Calculated properties

The (110) surface plane of ZrPtSi (F-43m) was studied in r2SCAN meta-GGA, where its E_surf equals 2.15 J m-2.

Within r2SCAN meta-GGA, the (0001) surface of Mg5Ni2ZnSb2Te4 (R3m) (remark: on the first side of (0001), with the saddle 0.56 eV below the gas) is found to have an activation barrier E_a for dissociative adsorption of H2(g) calculated with the r2SCAN functional of 0 eV.

RbSrBiF6 (Cm) was studied in r2SCAN+U, where its incompressibility equals 54 GPa.

Within r2SCAN meta-GGA, the (110) surface plane of Hf8C2O (C2/m) is found to have an E_vac − E_F of 3.45 eV.

Within r2SCAN meta-GGA, Ga20Nb4SiO40 (C2/m) is found to have an incompressibility of 172 GPa.

Within r2SCAN meta-GGA, Fe2Ag3B (P-3m1) is found to have a formation enthalpy of 0.12 eV atom⁻¹.

The (130) surface plane of Ir2CuB (Cmcm) was studied in r2SCAN meta-GGA, where its E_surf equals 2.02 J m-2.

Within RPBE, the (111) surface of ErPt3 (Pm-3m) (remark: on (111), nearest to Pt) is found to have a DFT-RPBE CO2 dissociation barrier starting from the gas-phase molecule of 0.76 eV, an activation barrier E_a for CO2(ads) dissociation calculated with the RPBE functional of 1.27 eV, a DFT-RPBE transition state energy for dissociative chemisorption of CO2 of 0.76 eV and an E_ads(dissociated CO2, adjacent fragments, RPBE) of 0.33 eV.

Within r2SCAN meta-GGA, Ba16HfOsW6O40 (P1) is found to have a calculated E_g of 0.95 eV.

NaSiSe2 (P-1) was studied in r2SCAN+rVV10, where its formation enthalpy equals -0.86 eV atom⁻¹.

KCuZrTeSe2 (P2_1/m) was studied in r2SCAN meta-GGA, where its net spin moment equals 0.00 μB/atom.

Within HSE06+D3, BiCuOI2 (P4/nmm) is found to have a net spin moment of 0.00 μB/atom.

Within r2SCAN+U, Sr2Ca3V3O13 (P2_1/m) is found to have a net spin moment of 0.00 μB/atom.

Mn2AlB (P-6m2) was studied in r2SCAN meta-GGA, where its ρ equals 5.20 g cm⁻³, its cohesion energy equals 4.16 eV atom⁻¹ and its DOS at E_F equals 0.232 per eV per atom.

Within r2SCAN+rVV10, a neutral S vacancy in Ba4PoS3 (C2/m) is found to have a vacancy-induced change in total magnetic moment of 1.03 μ_B.

Within r2SCAN meta-GGA, Hf4GaBi2N2 (P6_3/mmc) is found to have an atomic volume of 18.8 Å3/atom.

AlSiTe (R-3m) was studied in r2SCAN meta-GGA, where its modulus of elasticity in shear equals 17 GPa and its Young's modulus equals 41 GPa.

Within r2SCAN meta-GGA, La2OTe2 (Ibam) is found to have a modulus of elasticity in shear of 24 GPa and a Young's modulus of 64 GPa.

Within r2SCAN meta-GGA, Sc3Hf2Sn3 (Pnma) is found to have a formation enthalpy of -0.57 eV atom⁻¹.

Sb2S3 (R-3m) was studied in r2SCAN+rVV10, where its ρ equals 4.63 g cm⁻³ and its cohesion energy equals 3.21 eV atom⁻¹. In experiments on Sb2S3 (Pnma), the cohesive energy is 3.12 eV per atom (heats of formation). In experiments on Sb2S3 (black, Pnma), the density is 4.6 g/cm³ (298 K).

Ti5Ag4 (P3m1) was studied in r2SCAN meta-GGA, where its formation enthalpy equals 0.04 eV atom⁻¹.

Within HSE06 hybrid DFT, CsHS4 (P1) is found to have a calculated E_g of 2.78 eV.

Within r2SCAN+rVV10, the (107) surface of Cd8Sb2Te5 (C2/c) is found to have an E_surf of 0.39 J m-2.

Within optB88-vdW, BiTi6S13Cl (R3) is found to have an atomic volume of 22.6 Å3/atom.

NiCo3Sn6Te6 (P1) was studied in r2SCAN meta-GGA (remark: the magnetic order is undecided), where its net spin moment equals 0.03 μB/atom.

Within r2SCAN meta-GGA, the (100) surface of Sc3NbC3 (Pm-3m) is found to have an E_surf of 1.41 J m-2.

Within r2SCAN+rVV10, PbScTe2 (R-3m) is found to have a net spin moment of 0.00 μB/atom.

tetragonal Fe2B (I4/mcm) was studied in revTPSS, where its largest atomic magnetic moment equals 1.95 μ_B, its magnetic polarization J equals 1.69 T, its abs(P(E_F)) equals 18 % and its energy advantage of parallel spin alignment over the best alternative arrangement equals 97 meV per magnetic atom. When Fe2B (I4/mcm) is measured, the ordered moment is 1.9 μB (tetragonal CuAl2-type, for Fe) and the saturation magnetisation is 1.51 T (293 K).

Li3InTe3 (Cmc2_1) was studied in r2SCAN+rVV10, where its modulus of elasticity in shear equals 7 GPa and its Young's modulus equals 20 GPa.

NiIr3 (I4/mmm) was studied in r2SCAN meta-GGA, where its atomic volume equals 13.4 Å3/atom.

Within HSE06 hybrid DFT, Al2Hf2O7 (Fd-3m) is found to have a calculated smallest direct gap of 4.78 eV and a calculated electronic band gap E_g with SOC included of 4.71 eV.

Ca2BN2H (Pnma) was studied in r2SCAN meta-GGA, where its atomic volume equals 13.9 Å3/atom. As measured, Ca2BN2H (Pnma) has a volume of 14.04 Å³/atom (diffraction).